DFT results

rev-vdW-DF2 predicts that rhombohedral CrVCl₆ in R3, #146 has a magnetization M of 0.1 μB/atom. TPSS gives PbNi2O3 in Cmmm a magnetization M of 0.2 μB/atom. SCAN gives BaCaRu2O6 in I-42m a magnetization M of 0.0 μB/atom. DFT (PBE) gives bcc iron in Im3̄m, #229 a magnetization M of 2.2 μB/atom. Experiment gives Fe (Im-3m) a saturation moment per atom of 2.2 μB (bcc). DFT (PBEsol) gives tetragonal ErPt₂Si₂ in I4/mmm, #139 a magnetization M of 0.5 μB/atom. DFT (PBEsol) gives MnFePt2Ni4 in C2/m (+2.25% uniaxial strain along [001]) a magnetization M of 1.2 μB/atom. AM05 predicts that CoAl in Pm-3m (on the lattice of RuAl) has a magnetization M of 0.0 μB/atom. DFT (PBEsol) predicts that tetragonal NiMnSb in I4̄m2, #119 (remark: not the ground state) has a magnetization M of 0.0 μB/atom. In the lab, NiMnSb (cubic, F-43m) shows a saturation moment per atom of 1.31 μB. DFT (PBE) gives orthorhombic VSnS₄ in Cmmm, #65 (at 2 GPa) a magnetization M of 0.2 μB/atom. r2SCAN meta-GGA gives monoclinic Ba₅V₂SbO₁₀ in Cm, #8 a magnetization M of 0.2 μB/atom. SCAN gives orthorhombic triiron boride in Pnma, #62 a magnetization M of 1.8 μB/atom. DFT (PBEsol) predicts that TbYAl4 in P6/mmm (-1.2% biaxial strain in the (11-20) plane) has a magnetization M of 1.0 μB/atom. r2SCAN meta-GGA gives LaFe3Sn2 in P6/mmm a magnetization M of 1.2 μB/atom. PBE+U gives Ruddlesden-Popper BaLa₂Fe₂O₇ a magnetization M of 0.0 μB/atom. PW91 predicts that MnAu in Pm-3m has a magnetization M of 0.0 μB/atom. DFT (PBEsol) gives cubic tetramanganese nitride in Pm3̄m, #221 (-2.4% biaxial strain in the (111) plane) a magnetization M of 0.3 μB/atom. When unstrained Mn4N (Pm-3m) is measured, the saturation moment per atom is 0.2 μB (0 K). WC+U gives rhombohedral yttrium chromite in R3̄c, #167 (-1.5% biaxial strain in the (0001) plane) a magnetization M of 0.0 μB/atom. DFT (PBE) predicts that Mn3SnC in Pm-3m (+2% biaxial strain in the (001) plane) has a magnetization M of 0.7 μB/atom. In the lab, unstrained Mn3SnC (cubic antiperovskite, Pm-3m) shows a saturation moment per atom of 0.234 μB (powder, 5 K, SQUID magnetization). vdW-DF-cx gives Fe2Co6NiSi3 in I4/mmm (+2% uniaxial strain along [100], other dimensions held) a magnetization M of 1.0 μB/atom. DFT (PBE) gives rhombohedral Li₂NiCo₃O₈ in R3m, #160 (at 1.5 GPa) a magnetization M of 0.1 μB/atom. DFT (PBE) predicts that cubic FeNiO₂ in Fd3̄m, #227 (remark: not the ground state) has a magnetization M of 1.1 μB/atom. revPBE predicts that cubic CoPtAgAl in F4̄3m, #216 (remark: doubtful) has a magnetization M of 0.3 μB/atom. AM05 gives CoRu3Ni2Si3 in I-4m2 a magnetization M of 0.2 μB/atom. r2SCAN meta-GGA predicts that orthorhombic Nb₂TaVO₈ in Cmm2, #35 (remark: not the ground state) has a magnetization M of 0.3 μB/atom.